Calculated properties

Ir2Rh3NiPt (P-1) by PET-OMat-S (machine-learned potential) -> atomic volume 14.0 Å³ per atom
BaAuFeF6 (C2) by hybrid DFT (HSE06) (remark: doubtful: two programs disagree under PBEsol) -> atomic volume 17.7 Å³ per atom
Zn₃Cd₃SeSTe₄ (Cm) by DFT (r2SCAN) -> atomic volume 29.0 Å³ per atom
ordered Hg₀.₅Zn₀.₅Se₀.₂₅Te₀.₇₅ (P3m1) by PET-OMAD-S (machine-learned potential) -> atomic volume 29.8 Å³ per atom
Hg2Zn2S3Se (Cm) by hybrid DFT (HSE06) -> atomic volume 23.6 Å³ per atom
ordered Cs₀.₇₅Na₀.₂₅Te (Immm) by MACE-MPA-0 (machine-learned potential) -> atomic volume 50.3 Å³ per atom
rutile HfO₂ by DFT (r2SCAN) -> atomic volume 12.4 Å³ per atom [measured: HfO2 (P21/c): volume = 11.53 Å³/atom (diffraction)]
AuCu₈ (I4/mmm) by DFT (r2SCAN) -> atomic volume 12.2 Å³ per atom
SrAuZn2Sn (I4mm) by SevenNet-l3i5 (machine-learned potential) -> atomic volume 23.7 Å³ per atom
Mg2CdZnSe4 (Cm) by DFT (r2SCAN) -> atomic volume 26.0 Å³ per atom
Cd4SeS3 (P-43m) by PET-OMat-S (machine-learned potential) -> atomic volume 27.1 Å³ per atom
ordered Ta₀.₅Nb₀.₅Pd₅Ag₂ (Cmmm) by DFT (r2SCAN) -> atomic volume 15.7 Å³ per atom
ordered Ba₀.₅Sr₀.₅Ca₂PSb (I4mm) by DFT (r2SCAN) -> atomic volume 36.9 Å³ per atom
BaCaRu₃O₁₀ (Cm) by DFT (PBEsol) (remark: doubtful) -> atomic volume 13.1 Å³ per atom
La6AgIn5 (Cmmm) by DFT (PBEsol) -> atomic volume 29.1 Å³ per atom
NbFe₄B₂ (Cmmm) by DFT (PBEsol) -> atomic volume 9.6 Å³ per atom
VCo₄Al₅ (P4/mmm) by PET-OMat-S (machine-learned potential) -> atomic volume 12.2 Å³ per atom
Ni₃Ge (Pmmn) by PET-OMat-S (machine-learned potential) -> atomic volume 11.4 Å³ per atom
ordered Hg₀.₅Zn₀.₅Te (P3m1) by MACE-MPA-0 (machine-learned potential) -> atomic volume 33.2 Å³ per atom
RbLiZnSe₂ (I-4m2) by hybrid DFT (HSE06) -> atomic volume 24.8 Å³ per atom
Ti2PtCuAl2 (P-6m2) by DFT (PBEsol) -> atomic volume 14.7 Å³ per atom
Pd₂CuIn (I4/mmm) by PET-OMat-S (machine-learned potential) -> atomic volume 15.7 Å³ per atom
AsSeBr (P21/m) by HSE06+D3 -> atomic volume 27.2 Å³ per atom
ScNiP (Pnma) by DFT (r2SCAN) -> atomic volume 13.9 Å³ per atom
Ag4Zn5 (I4/mmm) by PET-OMat-S (machine-learned potential) -> atomic volume 16.1 Å³ per atom
ordered W₁.₅Mo₁.₅Al (R32) by DFT (r2SCAN) -> atomic volume 15.2 Å³ per atom
ordered BaSi₀.₅Ge₀.₅Te₃ (P1) by DFT (r2SCAN) -> atomic volume 38.1 Å³ per atom
Co5Te6 (R-3) by DFT (LDA) -> atomic volume 18.1 Å³ per atom
In₂AlAs₃ (Imm2) by DFT (r2SCAN) -> atomic volume 26.4 Å³ per atom
ordered Cs₀.₅Na₂.₅Bi (P3m1) by DFT (r2SCAN) -> atomic volume 37.5 Å³ per atom
ScPdCu₂Ni₂ (Imm2) by optPBE-vdW -> atomic volume 13.5 Å³ per atom
Sr3CaN2H2 (R-3m) by DFT (PBEsol) -> atomic volume 18.2 Å³ per atom